DFT results

DFT (LDA) gives rock salt SeSn [#225] a cell volume per atom of 25 Å3/atom. As measured, it has a volume of 27.27 Å³/atom (diffraction).

PET-OMat-S+D3(BJ) (machine-learned potential) predicts that AlInSeTe [#6] has a cell volume per atom of 30 Å3/atom.

SCC-DFTB (tight binding) predicts that 4H-Ag [P63/mmc] has a cell volume per atom of 19 Å3/atom. Measurements on it find a volume of 18.04 Å³/atom (diffraction).

PET-OMAD-S (machine-learned potential) gives AlSb [#216] a cell volume per atom of 29 Å3/atom. When it is measured, the volume is 28.86 Å³/atom (diffraction).